Computed values

compound, space group, system, method, remark, result, experimental value
D022 TiAl3, -, "(100) surface, thickness t = 5.7 Å", EAM (force field), -, surface energy per unit area 1.0 J/m2, -
Ru, -, "(0001) surface slab, ~9 Å thick", r2SCAN, -, work function 5.0 eV, -
Hf2Ta3NbC6, "Pm, No. 6", "neutral hafnium vacancy defect (site 2 of 2), 24 atoms per supercell", r2SCAN, -, density of states within about 0.4 eV of the Fermi energy 0.243 states/eV per atom, -
ZnSb2O4, P42/mbc, "Al substituting for Zn, 1 in 4", revPBE+D3(BJ), doubtful, total magnetic moment per cell 0.156 μ_B; maximum local spin moment 0.016 μ_B, -
CdAgPO4, "Cmcm, No. 63", -, HSE06@PBE, -, calculated Eg 2.7 eV, -
Fe3Si, "Fm-3m, No. 225", "(110) surface, thickness t = 7.8 Å", PBE, -, density of states within about 0.2 eV of the Fermi energy 0.887 states/eV per atom; spin polarization P close to the Fermi level -29.34 %; maximum local spin moment 2.599 μ_B, -
LuF3, "P-3c1, No. 165", "(0001) surface, thickness t = 10.3 Å", optB88-vdW, -, E_vac − E_VBM 9.2 eV, -
zincblende InSb, "F-43m, No. 216", -, WC, -, volume per atom 35 Å^3/atom, volume = 33.85 Å³/atom (diffraction)